PET-OMat-S (machine-learned potential) run on monoclinic Ti3CoSi4 [Pm] finished: volume per atom = 14 A^3/atom
TPSS run on trigonal Pt2In3 [P-3m1] finished: volume per atom = 20 A^3/atom
DFT-PBE run on orthorhombic Hf2VMoSi4 [Pmmm] finished: volume per atom = 16 A^3/atom
DFT-PBE run on orthorhombic Ni3Ag3Al2 [Pmm2], -1% biaxial strain in the (001) plane finished: volume per atom = 14 A^3/atom
DFT-PBEsol run on cubic KGeI3 finished: volume per atom = 39 A^3/atom
PET-OMat-S (machine-learned potential) run on tetragonal KLiSe [P4/nmm] finished: volume per atom = 25 A^3/atom; vs lab value: volume = 24.62 Å³/atom (diffraction)
PET-MAD-S 1.6 (machine-learned potential) run on trigonal Pt2NiCuAl5 [P3m1] finished: volume per atom = 16 A^3/atom
PET-OMAD-S (machine-learned potential) run on K2AgSb [Cmcm] finished: volume per atom = 33 A^3/atom; vs lab value: K2AgSb (C2221): volume = 33.97 Å³/atom (diffraction)
LAK run on cubic AuGe2 [Fm-3m] finished: volume per atom = 21 A^3/atom
PET-OMAD-S (machine-learned potential) run on cubic IrSe2 [Pa-3] finished: volume per atom = 18 A^3/atom; vs lab value: IrSe2 (Pnma): volume = 19.35 Å³/atom (diffraction)
DFT-r2SCAN run on K2CuSb [Cmcm], -2% biaxial strain in the (001) plane finished: volume per atom = 32 A^3/atom
DFT-r2SCAN run on trigonal ordered CdSe0.5Te0.5 [P3m1] finished: volume per atom = 32 A^3/atom
r2SCAN+rVV10 run on WMoS4 [P-6m2], +2.25% biaxial strain in the (0001) plane finished: volume per atom = 19 A^3/atom
DFT-PBEsol run on monoclinic ordered In0.5Ga1.5O3 [Cm], -0.8% biaxial strain in the (100) plane finished: volume per atom = 11 A^3/atom
DFT-PBEsol run on Zn2SSe [P63mc] finished: volume per atom = 21 A^3/atom
DFT-PBE run on BaSrHfSnO6 [I-4] finished: volume per atom = 14 A^3/atom
DFT-r2SCAN run on stannite-type Cu2ZnSnSe4, at 8 GPa finished: volume per atom = 21 A^3/atom; vs lab value: Cu2ZnSnSe4 (I-42m) at ambient pressure: volume = 22.93 Å³/atom (diffraction)
DFT-PBE run on tetragonal ordered AlP0.5Sb0.5 [P4/mmm], at 3 GPa finished: volume per atom = 20 A^3/atom
DFT-PBE run on β-PtTi finished: volume per atom = 16 A^3/atom; vs lab value: volume = 16.26 Å³/atom (diffraction)
PW91 run on W2MoO9 [Cmmm], +1.6% biaxial strain in the (001) plane finished: volume per atom = 16 A^3/atom
DFT-PBE run on cubic RbSrLaTeO6 [F-43m], -1.6% biaxial strain in the (111) plane (remark: doubtful: the cells may differ in a second way, such as a distortion that only some of them made, so their differences needn't come from the stated change) finished: volume per atom = 16 A^3/atom
MACE-MPA-0 (machine-learned potential) run on hexagonal Li2MgPb [P6_3/mmc] finished: volume per atom = 23 A^3/atom; vs lab value: Li2MgPb (Fm-3m): volume = 19.49 Å³/atom (diffraction)
Stillinger-Weber (force field) run on monoclinic ordered HgS0.25Se0.75 [Cm] finished: volume per atom = 27 A^3/atom
DFT-PBEsol run on tetragonal YScAlN3 [I4mm], at 6 GPa finished: volume per atom = 11 A^3/atom